First-principles data

monoclinic CsGdSeS in P2/m
functional: AM05+U
largest spin moment on one atom: 6.885 μB

orthorhombic MgMnO3 in Cmcm
functional: hybrid DFT (HSE06)
remark: not the ground state
largest spin moment on one atom: 2.717 μB
observed: MgMnO3 (R-3): ordered moment 2.527 μB (for Mn, 3 K, powder neutron diffraction)

monoclinic CuSnO2 in C2/m, -3% biaxial strain in the (010) plane
functional: r2SCAN+D3(BJ)
largest spin moment on one atom: 0.616 μB
energy relative to the unstrained cell: 11.28 meV/atom
mean in-plane stress, positive in tension: -3.839 GPa

Gd2S2Te in P-3m1
functional: hybrid DFT (HSE06)
largest spin moment on one atom: 6.870 μB